DFT results

Task: estimate the HSE06 result for monoclinic Ba<sub>2</sub>BiSbO<sub>6</sub>.
Answer: calculated band gap 2.8 eV

Task: estimate the PBEsol+SOC result for Fe<sub>7</sub>Ni (R-3m, #166).
Answer: electronic DOS in a window of about ±0.2 eV centered on the Fermi energy 1.008 states/eV per atom, largest atomic spin magnetic moment 2.636 μ_B and max. abs. orbital moment on a single atom 0.071 μ_B

Task: estimate the PET-OMat-S+D3(BJ) (machine-learned potential) result for SrMg<sub>5</sub>As<sub>4</sub> (P-3m1, #164).
Answer: lowest optical-branch frequency at the BZ center (negative for an imaginary mode) 69.36 cm^-1, average κ<sub>L</sub> at 300 K 2.656 W/m-K, lattice thermal conductivity κ<sub>⊥</sub> (normal to c) at 300 K 2.626 W/m-K, lattice thermal conductivity parallel to c (300 K) 2.715 W/m-K and Tr(κ<sub>L</sub>)/3 at 300 K with zero isotopic mass variance 2.676 W/m-K

Q: What does r2SCAN-L give for MoS3 (Imma) (+2% biaxial strain in the (001) plane)?
A: The electronic DOS in a window of about ±0.2 eV centered on the Fermi energy is 0.670 states/eV per atom.

Task: estimate the r²SCAN result for LaYCu<sub>2</sub>Ga<sub>6</sub> (Amm2, #38).
Answer: enthalpy of formation -0.6 eV per atom

Q: What does r²SCAN give for Ba<sub>2</sub>MnO<sub>2</sub>Cl<sub>2</sub> (I4/mmm, #139) (remark: not the ground state)?
A: The total magnetic moment per atom is 0.7 μB/atom.

Task: estimate the r²SCAN result for NaLiHgSiSe<sub>4</sub> (I-4, #82).
Answer: CBM effective mass 0.19 m0

Q: What does GGA-PBEsol give for Ta<sub>2</sub>CoAl<sub>3</sub> (R-3m, #166) (uniaxial ε_[11-20] = +1%, ε<sub>⊥</sub> = 0)?
A: The electronic DOS in a window of about ±0.2 eV centered on the Fermi energy is 0.793 states/eV per atom, the strain energy is 1.477 meV per atom and the longitudinal stress in uniaxial tension (+) or compression (−) is 3.183 GPa.

Q: What does HSE06 give for CaAgInSe<sub>3</sub> (Cm, #8)?
A: The cell volume per atom is 31 Å³ per atom.

Q: What does GGA-PBEsol give for MgCuZn3O5 (Imm2)?
A: The total magnetic moment per atom is 0.1 μB/atom.

Task: estimate the PET-OMat-S (machine-learned potential) result for K3Ag3Sb2 (R-3m).
Answer: bulk modulus K 19 GPa

Q: What does LDA give for HfTiZn (P4/nmm, #129)?
A: The electronic DOS in a window of about ±0.2 eV centered on the Fermi energy is 1.019 states/eV per atom.

Task: estimate the GGA-PBEsol result for Ti<sub>2</sub>W<sub>2</sub>CN (I-4m2, #119).
Answer: basal-plane resistivity scaling figure of merit (ρ<sub>0λ</sub>) 13.11 10⁻¹⁶ Ω m², product of resistivity and electron mean free path along the c direction 20.53 10⁻¹⁶ Ω m², Hill-averaged Poisson ratio 0.315, longitudinal wave velocity of the polycrystalline aggregate 5.761 km/s, isotropic aggregate V<sub>S</sub> 2.992 km/s and Debye temperature from elastic constants 432.3 K

Task: estimate the GGA-PBEsol result for TiCu2Al (P2/m).
Answer: cell volume per atom 14 Å³ per atom
In experiments on TiCu2Al (Fm-3m), the volume is 13.66 Å³/atom (diffraction).

Task: estimate the r2SCAN+D4 result for CuAg<sub>2</sub>C<sub>3</sub>N<sub>3</sub>Se<sub>2</sub>S (Cm, #8) (remark: doubtful: it includes the strain energy of another functional's geometry).
Answer: E<sub>mix</sub> (ref. CuAg<sub>2</sub>C<sub>3</sub>N<sub>3</sub>S<sub>3</sub> and CuAg<sub>2</sub>C<sub>3</sub>N<sub>3</sub>Se<sub>3</sub>, both Cm) 0.829 meV per atom

Task: estimate the HSE06+BSE result for ordered Mg<sub>0.5</sub>Zn<sub>0.5</sub>O (Pmn2<sub>1</sub>, #31) (+1.6% (001) biaxial strain, out-of-plane dimension fixed).
Answer: n(589 nm) with excitonic effects 1.950

Task: estimate the GGA-PBEsol result for Sc<sub>2</sub>Al (I4/mmm, #139).
Answer: calculated band gap 0.0 eV

Task: estimate the HSE06 result for TaSi (Cmcm, #63) (remark: doubtful).
Answer: average Fermi velocity 6.881 10⁵ m/s

Task: estimate the PET-OMat-S (machine-learned potential) result for NaLaTe<sub>2</sub> (R-3m, #166).
Answer: cell volume per atom 35 Å³ per atom

Task: estimate the optB88-vdW result for PdAuNiSn<sub>2</sub> (P3m1, #156) (+1% (10-10) biaxial strain, out-of-plane dimension fixed).
Answer: electronic DOS in a window of about ±0.2 eV centered on the Fermi energy 0.411 states/eV per atom, strain energy 2.591 meV per atom and direction-averaged in-plane stress σ<sub>ip</sub> (positive for tension) 2.126 GPa

Task: estimate the r²SCAN result for ZrGeO<sub>4</sub> (Cmmm, #65).
Answer: CBM effective mass 0.40 m0

Task: estimate the r2SCAN+SOC result for Co<sub>3</sub>GeAl<sub>2</sub> (P4/mmm, #123).
Answer: calculated band gap 0.0 eV

Task: estimate the GGA-PBEsol result for PtPdCo<sub>2</sub>Ni<sub>2</sub> (Imm2, #44).
Answer: electronic DOS in a window of about ±0.4 eV centered on the Fermi energy 1.397 states/eV per atom, spin polarization around the Fermi energy -71.03 %, VRH shear modulus G 85.78 GPa, VRH-averaged elastic modulus E 228.7 GPa, highest Γ-point phonon frequency of the simulation cell 404.5 cm^-1 and largest atomic spin magnetic moment 1.875 μ_B

Q: What does PET-OMat-S (machine-learned potential) give for SrIn2P2 (P63/mmc)?
A: The cell volume per atom is 27 Å³ per atom.
When SrIn2P2 (P63/mmc) is measured, the volume is 25.86 Å³/atom (90 K, diffraction).